Calculations on the (100) surface of Pd8Ag intermetallic [I4/mmm, tetragonal] with r²SCAN yield a surface energy per unit area of 1.7 J/m2.
With r²SCAN, we obtain for Ti6Si2O [P-62m, hexagonal] an atomic volume of 14 Å3/atom.
With r²SCAN, we obtain for the (110) surface of hafnium titanium silicide (Hf2Ti3Si4) [P4_12_12, tetragonal] an E_vac − E_F of 3.7 eV.
With r2SCAN+rVV10, we obtain for barium platinum antimonide (Ba3Pt4Sb4) [Immm, orthorhombic] a bulk elastic modulus of 79 GPa.
With the study of adsorption in HSE06+D4 (starting from r2SCAN's structures), we obtain for the (110) surface of RuCuGa2 intermetallic [Fm-3m, cubic] an energy of adsorption of hydrogen from D4-corrected HSE06 of -0.55 eV, an energy of adsorption of nitrogen from D4-corrected HSE06 of 1.08 eV and a HSE06-D4 adsorption energy of H relative to that of N of -1.63 eV.
Calculations on the (20-21) surface of PrNiZn intermetallic [P-62m, hexagonal] (no spin) with r²SCAN yield a surface energy per unit area of 1.1 J/m2.
Calculations on the (011) surface of CuAlSnS4 [Imma] with r2SCAN+rVV10 yield a surface energy per unit area of 0.7 J/m2.
With r2SCAN+rVV10, we obtain for barium phosphide (Ba3P14) [P2_1/c, monoclinic] a calculated E_gap of 1.9 eV.
With r2SCAN+rVV10, we obtain for Sr2CuSn6 intermetallic [Amm2, orthorhombic] an elongation of the Wulff shape of 1.08, a flatness of the equilibrium crystal shape of 1.032, a dominant facet family's share of the equilibrium crystal shape (ECS) area of 25 %, an area-averaged γ of the equilibrium crystal shape (ECS) of 0.71 J/m2, a formation energy at a particle size of 5 nm of -0.245 eV/atom and an equilibrium morphology sphericity of 0.94.
With r²SCAN, we obtain for a neutral Co vacancy in CrMnCoSi [F-43m] (Co-rich) a formation enthalpy of 0.6 eV.
Calculations on the (10-1) surface of LaSb3S6 [P21/m] with r²SCAN yield a surface energy per unit area of 0.1 J/m2.
With r2SCAN+U, we obtain for the point defect C_i in barium iron oxide (Ba2Fe6O11) [Pnnm, orthorhombic] (remark: with one O atom pushed out of its site) a single-atom carbon binding energy in the host of -3.10 eV and a partial atomic volume of a single added C atom of 10.8 Å3.
Calculations on potassium magnesium tin oxide (K2MgSnO4) [I-4, tetragonal] with r²SCAN yield a formation enthalpy of -2.0 eV/atom.
Calculations on CaCoTi(PO4)3 [R3c, rhombohedral] with r²SCAN yield an atomic volume of 13 Å3/atom.
With r²SCAN, we obtain for thortveitite-type cadmium pyroarsenate an atomic volume of 14 Å3/atom. Experimentally, Cd2As2O7 (C2/m) has a volume of 13.55 Å³/atom (293 K, diffraction).
With r²SCAN, we obtain for strontium platinum oxide (SrPt3O6) [Cmmm, orthorhombic] a formation enthalpy of -1.2 eV/atom.